Computed values

Compound & Space group & System & Method & Remark & Result & expt. \\
\hline
Ta$_2$WV$_2$ & R-3m & using the V$_2$WMo$_2$ cell parameters & PBEsol & - & phonon contribution to the basal-plane electrical resistivity at 300 K 15.04 μΩ cm; ρ$_{ph}$(300 K) along c 13.15 μΩ cm; λ$_e$-ph 0.701; 300 K electron mean free path 4.058 nm & - \\
Cu$_2$BeGeS$_4$ & I-42m & - & PBEsol+D3 & doubtful & effective mass of electrons 0.40 m₀ & - \\
Bi$_2$Mn$_2$Ba & I4/mmm & at 0.5 GPa & BEEF-vdW & - & maximum local spin moment 3.952 μ_B & Bi2Mn2Ba (ThCr2Si2-type, I4/mmm) at ambient pressure: ordered moment = 3.83 μB (single crystal, for Mn, 4 K, single-crystal neutron diffraction) \\
In$_4$N$_3$P & Cm & - & r2SCAN & - & atomic volume 17.8 Å³ per atom & - \\
BaAg2Si2 & I4/mmm & -2% biaxial strain in the (110) plane & HSE06 & - & DOS within ~0.2 eV of E$_F$ 0.321 states/eV per atom; total energy per atom referenced to zero strain 7.314 meV/atom; mean in-plane normal stress in the tension-positive convention -2.706 GPa & - \\
ZnCd$_3$MgTe$_5$ & R3m & - & PBEsol & - & atomic volume 32.7 Å³ per atom & - \\
CuMg$_3$S$_3$Se & Cm & - & PBEsol & - & E$_{form}$ -0.99 eV/atom & - \\
Au$_2$S & Pn-3m & - & HSE06 & - & lattice constant a 5.304 Å; theoretical density 9.482 g/cm^3; average nearest-neighbor distance 2.297 Å; smallest first-neighbour distance of sulfur 2.297 Å; d$_{max}$ from S to its first coordination shell 2.297 Å & a = 5.021 Å (diffraction), density = 11 g/cm³ (cubic, 298 K) \\
AlCdBa & I4/mmm & using the BaMgAl cell parameters & HSE06 & without LO-TO splitting & highest optical phonon frequency at Γ 211 cm⁻¹ & - \\
YSeCl & F-43m & using the LaSeCl cell parameters & evGW@r²SCAN & - & calculated smallest valence-to-conduction band gap at the same k-point 4.477 eV; median photon energy hν for optical transitions 7.342 eV & - \\
Nb2MoRu4Cu & P4/mmm & on the lattice of Nb2MoRu4Ag & PBEsol & - & average nearest-neighbor distance 2.699 Å; mean Cu-site bond distance (CN = 14) 2.879 Å & - \\
NbCu$_3$Se$_3$Te & R3m & - & r2SCAN & - & effective mass of electrons 1.03 m₀ & - \\